Calculated properties

CrNpMoO6 (P-31c); r²SCAN+U; formation enthalpy -2.59 eV per atom
CaYPt2 (Amm2); r²SCAN; interband ε_2 at 0.5 eV 14; interband ε_2 at 0.75 eV 18; interband ε_2 at 1 eV 14; interband ε_2 at 1.25 eV 14; interband ε_2 at 1.5 eV 19; interband ε_2 at 2 eV 20
Mn3Fe (Immm); r²SCAN; compression modulus 91 GPa
antifluorite potassium hexachlororhenate (Fm-3m); r²SCAN+rVV10; E above hull 0.0 meV/atom; atomization energy per atom 3.60 eV per atom; theoretical density 3.44 g/cm^3; E_form (SOC) -1.627 eV per atom; vs measured: density 3.34 g/cm³ (298 K), formation enthalpy -1333 kJ/mol (solution thermochemistry)
LaPdIrO6 (P-31c); r²SCAN; number of electrons in occupied 5d states per Ir atom 6.3; occupied Ir 5d band centre relative to the VBM -4.45 eV; number of electrons in occupied 2p states per O atom 4.8; occupied O 2p band centre relative to the VBM -3.89 eV
In3Pt2PdLa3 (P-62m); r²SCAN; interband ε_2 at 3 eV 11; interband ε_2 at 5 eV 7.8
PtIr5Rh4 (C2/m); r²SCAN; ρ × λ (worst axis) 6.21 ×10⁻¹⁶ Ω m²
AlMn2Hf2 (P4/mbm); r²SCAN; nearest-neighbour spacing d(Mn–Mn) 2.55 Å; Hf–Mn nearest-neighbor distance 2.68 Å; Mn–Al nearest-neighbor distance 2.71 Å
Ti3Zr3Ge2Si (P-62m); r²SCAN; average net Bader charge per Zr atom 1.21 e; average net Bader charge per Ti atom 0.96 e; average net Bader charge per Ge atom -2.02 e; average net Bader charge per Si atom -2.47 e
iron (Cmcm); r²SCAN; average volume per atom 12.2 Å³/atom; vs measured: Fe (Im-3m): volume 11.64 Å³/atom (10 K, diffraction)
Aurivillius-phase barium bismuth niobate; r²SCAN; barium electric field gradient (V_zz) 3.61 ×10²¹ V/m²; asymmetry parameter of the electric field gradient at Ba 0.00; Ba NQCC (absolute value) 20.6 MHz; highest Ba NQR frequency 10.3 MHz; bismuth electric field gradient (V_zz) -18.5 ×10²¹ V/m²; asymmetry parameter of the electric field gradient at Bi 0.00
CdBF4I (C2/m); r²SCAN+rVV10; iodine electric field gradient (V_zz) -47.1 ×10²¹ V/m²; asymmetry parameter of the electric field gradient at I 0.31; I NQCC (absolute value) 784 MHz; highest I NQR frequency 231 MHz
ZnRh2La2 (Immm); r²SCAN; interband ε_2 at 3 eV 19; interband ε_2 at 5 eV 6.8
Cu2Nd2O5 (Pbam); r²SCAN (remark: 4f levels left out; 4f moments left out); slope of E_g versus pressure -4.6 meV/GPa; theoretical dE_g/d ln V 0.65 eV; theoretical logarithmic volume derivative of the minimum direct bandgap 0.74 eV; volume scaling exponent of the magnetic moment 0.38; modulus of hydrostatic compression 142 GPa
Pd3Ba2Si5 (Ibam); r²SCAN; DOS at E_F 0.40 per eV per atom
Ir2La5O12 (C2/m); r²SCAN; m_h* along b 2.1 m₀; hole effective mass along [100] 12 m₀; hole effective mass perpendicular to the ab plane 42 m₀